{"compound": "AuCu3-type YSn₃", "system": "-3.6% [111] uniaxial strain", "method": "CHGNet 0.3.0 (machine-learned potential)", "remark": "without LO-TO splitting", "highest-frequency Γ mode without LO–TO splitting [cm⁻¹]": 63}
{"compound": "wurtzite InN", "system": "-0.75% biaxial strain parallel to (101̄0)", "experimental value": "InN (F-43m): highest zone-centre phonon 457 cm⁻¹ (film, Raman scattering)", "method": "GFN1-xTB (tight binding)", "remark": "without LO-TO splitting", "highest-frequency Γ mode without LO–TO splitting [cm⁻¹]": 436}
{"compound": "Hf₃WFe₈", "space_group": "P3m1", "method": "PET-OMat-S (machine-learned potential)", "remark": "without LO-TO splitting", "highest-frequency Γ mode without LO–TO splitting [cm⁻¹]": 335}
{"compound": "B1 NbC", "system": "-2.4% biaxial strain parallel to (001)", "experimental value": "unstrained NbC (Fm-3m): zone-centre TO phonon 17 THz (zone-centre optical mode, TO and LO not distinguished)", "method": "r²SCAN", "remark": "without LO-TO splitting", "highest-frequency Γ mode without LO–TO splitting [cm⁻¹]": 582}
{"compound": "Sr₂ZrRuO₆", "space_group": "P4/mmm", "method": "SevenNet-0 (machine-learned potential)", "remark": "without LO-TO splitting", "highest-frequency Γ mode without LO–TO splitting [cm⁻¹]": 688}
{"compound": "NaSnN", "space_group": "P6₃mc", "system": "-3% [0001] uniaxial strain, lateral dimensions fixed", "method": "GGA-PBEsol", "remark": "without LO-TO splitting", "highest-frequency Γ mode without LO–TO splitting [cm⁻¹]": 526}
{"compound": "CuAu-I ordered In₀.₅Ga₀.₅As", "space_group": "P4̄m2", "system": "+0.8% biaxial strain parallel to (001)", "method": "r²SCAN", "remark": "without LO-TO splitting", "highest-frequency Γ mode without LO–TO splitting [cm⁻¹]": 245}
{"compound": "Bi₂Te₃", "system": "sheet", "method": "GGA-PBEsol", "remark": "without LO-TO splitting", "highest-frequency Γ mode without LO–TO splitting [cm⁻¹]": 148}
{"compound": "ordered Sc₀.₅Ga₀.₅N", "space_group": "P3m1", "system": "at the lattice parameters of InGaN₂", "method": "r²SCAN", "remark": "without LO-TO splitting", "highest-frequency Γ mode without LO–TO splitting [cm⁻¹]": 607}
{"compound": "ordered AgTa₀.₅Nb₀.₅O₃", "space_group": "R3", "method": "MACE-MPA-0 (machine-learned potential)", "remark": "without LO-TO splitting", "highest-frequency Γ mode without LO–TO splitting [cm⁻¹]": 868}
{"compound": "WS₃", "space_group": "Pm3̄m", "method": "GFN1-xTB (tight binding)", "remark": "without LO-TO splitting", "highest-frequency Γ mode without LO–TO splitting [cm⁻¹]": 425}
{"compound": "AgAu₂Pt", "space_group": "F4̄3m", "system": "at the lattice parameters of AgAu₂In", "method": "GGA-PBEsol", "remark": "without LO-TO splitting", "highest-frequency Γ mode without LO–TO splitting [cm⁻¹]": 129}
{"compound": "PbCdSSe", "space_group": "Pmm2", "method": "PET-OMat-S (machine-learned potential)", "remark": "without LO-TO splitting", "highest-frequency Γ mode without LO–TO splitting [cm⁻¹]": 234}
{"compound": "WMo₂", "space_group": "Fmmm", "method": "EAM (force field)", "remark": "without LO-TO splitting", "highest-frequency Γ mode without LO–TO splitting [cm⁻¹]": 256}
{"compound": "AgGaCl₄", "space_group": "C2/m", "method": "MACE-MPA-0+D3(BJ) (machine-learned potential)", "remark": "without LO-TO splitting", "highest-frequency Γ mode without LO–TO splitting [cm⁻¹]": 288}
{"compound": "B₄Sb₂AsP", "space_group": "P4̄2m", "method": "GGA-PBE", "remark": "without LO-TO splitting", "highest-frequency Γ mode without LO–TO splitting [cm⁻¹]": 699}